{"compound": "AcGaO", "space_group": "I4₁/amd", "method": "r²SCAN+rVV10", "ratio of the second-greatest to the greatest of the three principal plasma energies": 1}
{"compound": "ScSI", "space_group": "Pmmn", "method": "r²SCAN+D4", "computed Kane energy of the transition across the least direct gap [eV]": 0.67}
{"compound": "CaLaBe₄C₄", "space_group": "P4/mmm", "method": "r2SCAN meta-GGA", "density [g/cm³]": 4.26, "energy above competing phases [meV/atom]": 261, "cohesive energy [eV/atom]": 5.18, "states at Fermi level [per eV per atom]": 0.30}
{"compound": "ScPdSn", "space_group": "P6̄2c", "method": "a learned potential, quasi-harmonic to first order, on a structure that the potential relaxed and DFT didn't", "mean linear thermal expansion at 300 K by a learned potential [10⁻⁶/K]": 11.3, "mean linear thermal expansion from 300 to 1000 K by a learned potential [10⁻⁶/K]": 11.7, "mean Grüneisen parameter at 300 K by a learned potential": 1.87, "thermal pressure coefficient at 300 K by a learned potential [MPa/K]": 3.88, "thermal expansion along a at 300 K by a learned potential [10⁻⁶/K]": 13.7, "thermal expansion along b at 300 K by a learned potential [10⁻⁶/K]": 13.7}
{"compound": "Ca₃Ga₂TiO₈", "space_group": "Pc", "method": "HSE06 hybrid DFT", "computed least direct gap [eV]": 3.23}
{"compound": "LaOI", "space_group": "P4/nmm", "expt.": "band gap 4.82 eV (powder, diffuse reflectance)", "method": "HSE06 hybrid DFT", "computed least direct gap [eV]": 4.56}
{"compound": "TiP-type hafnium monophosphide", "space_group": "P6₃/mmc", "method": "PBEsol with the coupling to phonons", "Sommerfeld coefficient γ [mJ/(mol K²)]": 1.51}
{"compound": "NaBP₂O₇", "space_group": "Aem2", "method": "r2SCAN meta-GGA", "electronic permittivity": 2.08}
{"compound": "Ni₃Bi₅S₂", "space_group": "P3̄m1", "method": "r2SCAN meta-GGA", "energy of formation [eV/atom]": -0.08}
{"compound": "YAuO2", "space_group": "P63/mmc", "method": "HSE06 hybrid DFT", "volume [Å³/atom]": 16.5}
{"compound": "Sr₂Pb", "space_group": "Pnma", "expt.": "volume 38.47 Å³/atom (diffraction)", "method": "r²SCAN+rVV10", "volume [Å³/atom]": 38.3}
{"compound": "GeAsSe", "space_group": "Amm2", "method": "r²SCAN+rVV10", "energy of formation [eV/atom]": -0.12}
{"compound": "CuAlSn₂P₄", "space_group": "I4̄", "method": "HSE06 hybrid DFT", "computed band gap [eV]": 1.51}
{"compound": "Zr2SnO5", "space_group": "P21/c", "system": "gap: G0W0, wavelength: 589, thickness: 500", "method": "r²SCAN with independent particles and G0W0's gap", "spread of the onset of absorption between polarisations [eV]": 0.02, "absorption coefficient at 589 nm [per μm]": 0.00, "electronic permittivity by independent particles": 5.11, "Abbe number": 17.8}
{"compound": "Cd2ZnTe3", "space_group": "Imm2", "method": "DD-r²SCANH with spin-orbit coupling", "computed band gap [eV]": 1.74}
{"compound": "K2PtAs2", "space_group": "Cmcm", "method": "r²SCAN+rVV10", "density [g/cm³]": 5.28, "energy above competing phases [meV/atom]": 182, "cohesive energy [eV/atom]": 3.24, "states at Fermi level [per eV per atom]": 0.69}
{"compound": "ThIrSb", "space_group": "P6̄2m", "method": "r2SCAN meta-GGA", "net moment [μB/atom]": 0.00}
{"compound": "SrLaSe2", "space_group": "P4/nmm", "method": "r2SCAN meta-GGA", "energy of formation [eV/atom]": -2.30}
{"compound": "NbOsB", "space_group": "P-62m", "method": "r2SCAN meta-GGA", "net moment [μB/atom]": 0.00}
{"compound": "Cs₂SbBr₆", "space_group": "Fm3̄m", "method": "r²SCAN+rVV10, from the optical spectrum", "plasma energy of the free electrons [eV]": 1.45}
{"compound": "MgSnSb₂Br₄", "space_group": "P3m1", "method": "a calculation of effective masses (r²SCAN on HSE06+D3's structure, without spin-orbit coupling)", "mean hole mass [mₑ]": 0.45, "density-of-states mass of the electrons [mₑ]": 2.74, "electron mass in the lightest direction [mₑ]": 0.53, "electron mass in the heaviest direction [mₑ]": 2.41, "electrons' distance to the next band at their edge [eV]": 0.78, "density-of-states mass of the holes [mₑ]": 1.24}
{"compound": "LiBa₂Bi₃", "space_group": "P4/nmm", "method": "r²SCAN+rVV10", "density [g/cm³]": 7.29, "cohesive energy [eV/atom]": 3.15, "states at Fermi level [per eV per atom]": 0.219}
{"compound": "L12 ZrIr₃", "method": "phonons alone in PBEsol, at 300 K", "mean free path of electrons at 300 K [nm]": 10.3}
{"compound": "Bi₂GeO₅", "space_group": "Cmc2₁", "method": "r2SCAN meta-GGA", "mean electron mass [m_e]": 0.56}
{"compound": "K₃Be₂F₇", "space_group": "P4̄2₁m", "system": "non-spin-polarized", "method": "r²SCAN+rVV10", "energy of formation [eV/atom]": -3.32}
{"compound": "NaCa₂Pd₂", "space_group": "Immm", "method": "phonons alone in r²SCAN, at 300 K", "mean free path of electrons at 300 K in r2SCAN [nm]": 24.9}
{"compound": "ScZr₂ON₂", "space_group": "I4/mmm", "method": "phonons alone in PBEsol, at 300 K", "mean free path of electrons at 300 K [nm]": 6.7}
{"compound": "Ac₂Ir₂I", "space_group": "P6₃/mmc", "method": "r2SCAN meta-GGA", "phonon-limited resistivity at 300 K along the best direction [μΩ cm]": 125.41}
{"compound": "LuPt", "space_group": "Cmcm", "system": "wavelength: 633, thickness: 10", "method": "PBEsol, for the best-conducting or the mean polarisation", "remark": "above a zero of ε1 at 1.56 eV that is too damped to count", "energy of the lowest plasmon for the best-conducting or the mean polarisation [eV]": 13.01}
{"compound": "BaNb₂O₄", "space_group": "Pbcm", "method": "r2SCAN meta-GGA", "density-of-states mass of the electrons [mₑ]": 4.52, "electron mass in the lightest direction [mₑ]": 1.10, "electron mass in the heaviest direction [mₑ]": 2.38, "electrons' distance to the next band at their edge [eV]": 0.29, "density-of-states mass of the holes [mₑ]": 0.58, "hole mass in the lightest direction [mₑ]": 0.57}
{"compound": "CsCdNbTe₄", "space_group": "I4̄", "method": "r2SCAN meta-GGA", "net moment [μB/atom]": 0.00}
{"compound": "Cu₉Ga₁₃S₂₄", "space_group": "P4̄", "method": "HSE06+D3", "energy of formation [eV/atom]": -0.74}